Simulation summary

As measured, unstrained BiCuOS0.5Se0.5 (alloy, P4/nmm) has a band gap of 0.89 eV (infrared diffuse reflectance). DSH gives Bi$_2$Cu$_2$O$_2$SSe (P4mm) (-1.2% [001] uniaxial strain) a theoretical direct gap E$_g$,dir of 1.593 eV.